Calculated properties

β-Si3N4 (space group P63/m), (0001) slab, 4.4 Å thick film | PBE+D3(BJ) | electron affinity (EA): 4.61 eV; vs experiment: Si3N4 (amorphous): electron affinity = 2.1 eV
MgLa2TiO6 (magnesium lanthanum titanium oxide) (space group R-3), (11-20) slab, 8.4 Å thick film | DFT (PBE) | electron affinity (EA): 2.76 eV
Sb2S3 (space group R-3m), sheet, 2 ML | PBE+D3(BJ) | electron affinity (EA): 5.11 eV
TlI (thallium iodide) (space group Cmcm), sheet, 3 ML | rev-vdW-DF2 | electron affinity (EA): 3.10 eV; vs experiment: TlI (Cmcm): electron affinity = 3 eV (p-type)
rock-salt RbCl, (001) slab, 9.8 Å thick film | DFT (PBE) | electron affinity (EA): 1.15 eV; vs experiment: RbCl (Fm-3m): electron affinity = 0.5 eV (film, photoelectric yield with synchrotron radiation)
BN (space group P-6m2), sheet, layer number N = 1 | revPBE | electron affinity (EA): 1.10 eV; vs experiment: BN (cubic, F-43m): electron affinity = -0.3 eV
InGaS2 (indium gallium sulfide) (space group P63mc), sheet, 3 ML | RPBE+D3 (remark: doubtful) | electron affinity (EA): 5.11 eV
Ga4AlAs5 (gallium aluminum arsenide) (space group I-4), (100) slab, 9.1 Å thick film | DFT (PBEsol) | electron affinity (EA): 3.58 eV
zinc-blende ScN, (110) slab, 10.3 Å thick film | DFT (PBEsol) | electron affinity (EA): 2.04 eV
3R-WS2 (space group R3m), sheet, 2 ML | PW91 (remark: doubtful) | electron affinity (EA): 3.87 eV
scheelite-type SrMoO4, (001) slab, 9.1 Å thick film | HSE06@PBE | electron affinity (EA): 2.90 eV
Zn4S3Te (space group P3m1), (11-20) slab, 5.9 Å thick film | DFT (PBEsol) | electron affinity (EA): 3.53 eV
InGaAsSb (space group P3m1), (11-20) slab, 4.3 Å thick film | DFT (PBEsol) | electron affinity (EA): 3.74 eV
BiSeI (space group Pnma), (010) slab, 8.4 Å thick film | hybrid DFT (HSE06) | electron affinity (EA): 3.68 eV; vs experiment: BiSeI (Pnma): electron affinity = 4.1 eV (film, UPS ionisation energy minus the measured optical gap)
zircon-type LuPO4 (space group I41/amd), (110) surface, 4.8 Å film | DFT (PBEsol) | electron affinity (EA): 3.19 eV
In2SeS (space group Pmn21), (100) surface, 8.2 Å film | PBE0@PBE | electron affinity (EA): 3.90 eV